{"compound": "Sr2F3Cl (11-20) surface", "space_group": "R3m, No. 160", "system": "film 4.2 angstroms in thickness", "method": "PBE0@PBE", "ionization potential [eV]": 8.32}
{"compound": "PdNi2 (001) surface", "space_group": "C2/c, No. 15", "system": "film 10.5 angstroms in thickness", "method": "DFT-PBEsol", "work function [eV]": 5.18}
{"compound": "NiAs-type MnSb", "space_group": "P63/mmc", "system": "(11-20) surface, 4.1 Å film", "method": "DFT-PBE", "mean distance to the nearest neighbour [Å]": 2.647, "distance between the film's outermost nuclei [Å]": 2.760, "shortest distance between two atoms [Å]": 2.647}
{"compound": "β-Sn3N4", "method": "DFT-PBE", "volume [Å³/atom]": 17.0}
{"compound": "InTe", "space_group": "P63/mmc, No. 194", "method": "HSE06@PBE", "calculated smallest direct gap [eV]": 0.836, "experiment": "InTe (P63/mmc): band gap 2.1 eV (film, 1 layer, scanning tunnelling spectroscopy)"}
{"compound": "ordered Ge0.125Si0.875", "space_group": "P-43m, No. 215", "system": "neutral Vac_Si defect (next to 1 Ge and 3 Si), Ge-rich limit, 32-atom supercell", "method": "DFT-r2SCAN", "remark": "doubtful: it includes the strain energy of another functional's geometry", "formation energy [eV]": 4.00}
{"compound": "BVO4", "space_group": "I-4, No. 82", "system": "F_O defect, 1 out of 16", "method": "DFT-PBEsol", "remark": "doubtful", "change in volume per atom [%]": -2.468}
{"compound": "ZrPtSe2Te2", "system": "Bi_Te defect (next to 2 Pt and 1 Zr) in a sheet, with 8.33% bismuth", "method": "DFT-PBE", "remark": "doubtful", "work function [eV]": 4.95}
{"compound": "MgAl", "space_group": "R-3m", "method": "PBE+D3(BJ)", "calculated band gap [eV]": 0.00, "experiment": "MgAl (phase not stated): band gap 0 eV (metallic, no gap)"}
{"compound": "InGa5N6", "space_group": "P31m", "system": "(10-10) surface, 14.6 Å film", "method": "DFT-PBEsol", "ionization potential [eV]": 6.03}
{"compound": "NiCu", "space_group": "P-6m2", "system": "(11-20) surface, 3.7 Å film", "method": "SevenNet-l3i5 (machine-learned potential)", "surface energy [J/m2]": 1.88}
{"compound": "rhombohedral LaOF", "system": "neutral Vac_La defect, 24-atom supercell", "method": "r²SCAN+rVV10", "calculated widest gap near the Fermi level [eV]": 4.108, "calculated gap between filled and empty levels [eV]": 0.756}
{"compound": "B1 YN (001) surface", "system": "film 7.4 angstroms in thickness", "method": "HSE06@PBE", "electron affinity [eV]": 2.43}
{"compound": "WReSe4", "space_group": "Cm", "system": "sheet, 2 layers", "method": "PBE+SOC", "calculated band gap [eV]": 0.00}
{"compound": "GeSi4C", "space_group": "P3m1, No. 156", "system": "P_Ge defect, 1 out of 4", "method": "DFT (LDA)", "substitution energy [eV]": 1.06}
{"compound": "Mn3Fe3Co2", "space_group": "P-4m2", "system": "Cr substituting for Mn (next to 4 Fe and 4 Mn), 1 in 12", "method": "DFT-PBEsol", "remark": "doubtful", "density of states within about 0.4 eV of the Fermi level [states/eV per atom]": 1.030, "spin polarisation near the Fermi level [%]": 21.01, "net spin moment of the cell [μB]": 56.62, "largest spin moment on one atom [μB]": 2.483}